Calculated properties

## α-lead monoxide, two-dimensional (2D) nanosheet, 1-layer
HSE06@PBE results
computed energy band gap: 3.6 eV
expt.: PbO (P4/nmm): band gap = 1.94 eV (an indirect gap, at 300 K, by optical absorption, on a single crystal)